{"compound": "GeSi2", "space_group": "I-4m2", "system": "+2% uniaxial strain along [001]", "method": "HSE06@PBE", "theoretical band gap [eV]": 1.04}
{"compound": "NbMoN2", "space_group": "P3m1", "system": "+1.5% shear strain between [1-100] and [0001]", "method": "DFT (PBE)", "density of states within about 0.2 eV of the Fermi level [states/eV per atom]": 0.336, "energy relative to the unstrained cell [meV/atom]": 1.662, "shear stress [GPa]": 3.371}
{"compound": "Al2ZrO5", "space_group": "Cmcm", "system": "+2.25% shear strain between [100] and [001]", "method": "DFT (PBEsol)", "theoretical band gap [eV]": 4.76}
{"compound": "Ni3Fe", "space_group": "R-3m", "system": "at 9 GPa", "method": "EAM (force field)", "volume [Å³ per atom]": 10.3, "experiment": "Ni3Fe (Pm-3m) at ambient pressure: volume = 11.14 Å³/atom (diffraction)"}
{"compound": "Tl2SeBr6", "space_group": "Fm-3m", "method": "SCAN", "remark": "doubtful: it includes the strain energy of another functional's geometry", "energy of formation [eV per atom]": -0.67}
{"compound": "B2 CoAl", "system": "+1.5% uniaxial strain along [001]", "method": "PET-MAD-S 1.6 (machine-learned potential)", "lowest optical phonon at the zone centre (negative if imaginary) [cm⁻¹]": 348.1}
{"compound": "NiCu7", "space_group": "Cmmm", "method": "DFT (PBE)", "energy of formation [eV per atom]": 0.01}
{"compound": "ordered WS1.25Se0.75", "space_group": "Cm", "system": "+1% uniaxial strain along [001]", "method": "PBE+D3(BJ)", "longest distance from W to its first shell of neighbours [Å]": 2.537, "mean transverse strain [%]": -0.165}
{"compound": "YSc2N3", "space_group": "I4/mmm", "method": "DFT (PBEsol)", "lattice constant a [Å]": 3.271, "lattice constant c [Å]": 13.78, "density [g/cm³]": 4.973, "mean distance to the nearest neighbour [Å]": 2.210, "shortest distance from N to its first shell of neighbours [Å]": 2.159, "longest distance from N to its first shell of neighbours [Å]": 2.376}
{"compound": "trigonal Se", "space_group": "P3221", "system": "+6.75% shear strain between [1-100] and [0001]", "method": "r2SCAN+D3(BJ)", "remark": "doubtful: it relaxed to a cell whose proportions differ from the given one's by over 8%", "hole mass (harmonic mean over directions) [m_e]": 0.333, "energy relative to the unstrained cell [meV/atom]": 7.815, "shear stress [GPa]": 1.305, "experiment": "unstrained Se (trigonal, P3121): hole mass = 1.4 m_e (density-of-states)"}
{"compound": "alpha-Zr", "space_group": "P63/mmc", "method": "WC", "lowest optical phonon at the zone centre (negative if imaginary) [cm⁻¹]": 65.11}
{"compound": "LiAgCl2", "space_group": "P4/mmm", "method": "optB88-vdW", "mean electron mass [electron masses]": 0.34}
{"compound": "VReSe4", "space_group": "P-6m2", "method": "DFT (LDA)", "net moment [μB per atom]": 0.00}
{"compound": "Hf5Zr3N8", "space_group": "Cm", "system": "-1% uniaxial strain along [010]", "method": "DFT (PBEsol)", "longest distance from Zr to its first shell of neighbours [Å]": 2.304, "mean transverse strain [%]": 0.287}
{"compound": "ordered Mg0.5Zn0.5O", "space_group": "C2/m", "method": "DFT (PBEsol)", "volume [Å³ per atom]": 9.5}
{"compound": "HfAlC2", "space_group": "P4/mmm", "method": "PET-OMat-S (machine-learned potential)", "volume [Å³ per atom]": 11.5}
{"compound": "GaAlBN3", "space_group": "Cmcm", "method": "rev-vdW-DF2", "mean electron mass [electron masses]": 0.38}
{"compound": "GaVS2Se2", "space_group": "Pm", "system": "+2.4% shear strain between [001] and [010]", "method": "DFT (LDA)", "remark": "doubtful", "largest spin moment on one atom [μB]": 0.000}
{"compound": "HfSi5N8", "space_group": "Pm", "method": "DFT (PBE)", "volume [Å³ per atom]": 11.6}
{"compound": "moncheite (PtTe2)", "method": "r2SCAN+D3(BJ)", "remark": "without LO-TO splitting", "top optical phonon [cm⁻¹]": 171}
{"compound": "CuZn2ScS4", "space_group": "I-42m", "method": "PW91", "hole mass (harmonic mean over directions) [m_e]": 1.104}
{"compound": "KGeI3", "space_group": "Pm-3m", "method": "PET-MAD-S 1.6 (machine-learned potential)", "longitudinal speed of sound in a polycrystal [km/s]": 2.887, "transverse speed of sound in a polycrystal [km/s]": 1.659, "elastic Debye temperature [K]": 159.1}
{"compound": "Mo6C5", "space_group": "C2/m", "method": "PET-OMAD-S (machine-learned potential)", "volume [Å³ per atom]": 10.7}
{"compound": "rock-salt BaS", "space_group": "Fm-3m", "system": "+1.5% biaxial strain in the (001) plane", "method": "HSE06@PBE", "theoretical band gap [eV]": 3.04, "experiment": "unstrained BaS (Fm-3m): band gap = 3.78 eV"}